Calculations on a freestanding sheet of WMoS3Se (space group Pm) (N = 2 layers) with PBE+rVV10L (remark: doubtful) yield an E_vac − E_CBM of 4.58 eV.

With PBEsol, we obtain for the (110) facet of ZrTiO4 (space group Pmc2_1) (7.1 Å thick layer) an E_vac − E_CBM of 4.00 eV.

Calculations on the (100) facet of chalcostibite CuSbS2 (space group Pnma) (12.0 Å thick layer) with r²SCAN yield a nearest-neighbor distance averaged over all atoms of 2.337 Å, a slab thickness between the outermost nuclei of 10.89 Å and a shortest interatomic distance d_min of 2.181 Å.

With PBE+D3(BJ), we obtain for the (10-10) facet of Cu2Al3 (space group P-3m1) (14.4 Å thick layer) a work function Φ of 4.60 eV.

Calculations on the (100) surface of InGa4As5 (space group Imm2) (8.3 Å film) with PBE yield a computed E_g of 1.06 eV. As measured, Ga0.8In0.2As (alloy, F-43m) has a band gap of 1.13 eV (film, 300 K, direct; epitaxial single crystal on (100) GaAs, n = 1e17-1e18 cm-3, electroreflectance).

With SevenNet-l3i5 (machine-learned potential), we obtain for Cd2PbO4 (space group I4/mmm) a cell volume per atom of 15.4 Å³/atom.

Calculations on diamond cubic Si with SevenNet-0 (machine-learned potential) yield a cell volume per atom of 20.4 Å³/atom. In experiments on Si (Fd-3m), the volume is 20.02 Å³/atom (diffraction).

With PBE, we obtain for the (010) facet of AuLiTe4 (space group P2/c) (8.8 Å thick layer) an E_vac − E_CBM of 3.58 eV.

Calculations on a freestanding sheet of Ga2SeS (space group P-3m1) (N = 2 layers) with PBE+D3(BJ) yield a valence band maximum below the vacuum level of 5.61 eV.

With PBE, we obtain for the (010) facet of AgBiS (space group Pnma) (8.8 Å thick layer) a nearest-neighbor distance averaged over all atoms of 2.496 Å, a slab thickness between the outermost nuclei of 7.110 Å and a shortest interatomic distance d_min of 2.446 Å.

Calculations on the (001) surface of LaSbO4 (space group Pbcn) (7.7 Å film) with PBE+D3 yield a valence band maximum below the vacuum level of 6.16 eV.

Calculations on the (100) facet of rutile-type MgH2 (11.3 Å thick layer) with PBE yield a surface energy per unit area of 0.55 J/m^2.